When VSe (P63/mmc) is measured, the volume is 16.59 Å³/atom (diffraction). VSe (P63/mmc, no. 194) was studied in HSE (remark: not the ground state), where its cell volume per atom equals 19.4 Å^3/atom.
Within PBE0@PBE, GaBNP (P3m1) (-3.6% biaxial strain in the (0001) plane, other dimensions held) is found to have a calculated smallest valence-to-conduction band gap at the same k-point of 2.138 eV.
Within r²SCAN, MgZn7O8 (P3m1, no. 156) ((0001) biaxial strain, ε∥ = +3%, ε⊥ = 0) is found to have an average nearest-neighbor distance ⟨dNN⟩ of 2.011 angstrom, a minimum first-shell coordination distance d_min of O of 2.008 angstrom and a maximum distance from O to its first-shell neighbors of 2.020 angstrom.
NbV2C2 (R-3m) was studied in HISS, where its cell volume per atom equals 10.7 Å^3/atom.
In3AlPSb3 (P3m1, no. 156) was studied in PET-MAD-S 1.6 (machine-learned potential), where its single-crystal elastic constant C44 equals 19.51 GPa, its Poisson's ratio (Hill) equals 0.303, its empirically estimated Vickers hardness equals 3.380 GPa, its vL (polycrystal) equals 3.926 km s⁻¹, its S-wave velocity of the polycrystalline material equals 2.089 km s⁻¹ and its Debye temperature from elastic wave velocities equals 221.1 K.
Within r2SCAN+rVV10, Si2STe3 (Cm, no. 8) is found to have an electron effective mass m* of 0.52 m0.
Within PBEsol+U, BVO4 (I41/amd, no. 141) is found to have a hole effective mass mh* harmonically averaged over directions of 1.828 m0.
Within r²SCAN, ScS2 (C2/m, no. 12) is found to have an orientationally averaged electronic relative permittivity εr,∞ of 8.010 and a long-wavelength refractive index n∞ averaged over polarisation directions of 2.830.